Computed values

hexagonal La$_3$WO$_6$Cl$_3$ [P6$_3$/m] by HSE06 => calculated band gap E$_g$ 4.5 eV [experiment: optical gap = 3.84 eV (powder, diffuse reflectance)]
monoclinic Ti$_5$N$_2$ (510) surface [C2/c] by r2SCAN => specific surface energy 2.3 J m⁻²
trigonal Mg$_4$Hg$_2$O$_3$ [P-3m1] by r2SCAN => net spin moment 0.0 μ_B/atom
monoclinic Y$_7$V$_8$O$_{24}$ [Cm] by r2SCAN => crystallographic density D$_x$ 5.37 g/cc, formation energy ΔE$_{cp}$ relative to the most competing phases 18 meV atom⁻¹, cohesive energy E$_c$ 6.69 eV atom⁻¹
orthorhombic WCoB$_3$ (101) surface [Cmcm], without spin polarization by r2SCAN => specific surface energy 1.5 J m⁻²
tetragonal WCrSn [P4/nmm] by r2SCAN => atomic volume 19 Å3/atom
orthorhombic Th$_2$Tc$_2$CoNiSi$_4$ [Ibam] by r2SCAN => crystallographic density D$_x$ 8.79 g/cc, formation energy ΔE$_{cp}$ relative to the most competing phases 8 meV atom⁻¹, cohesive energy E$_c$ 6.00 eV atom⁻¹, Fermi-level density of states 0.53 per eV per atom
orthorhombic CaTa$_2$O$_5$(OH)$_2$ [Amm2] by r²SCAN+rVV10 => heat of formation -2.7 eV atom⁻¹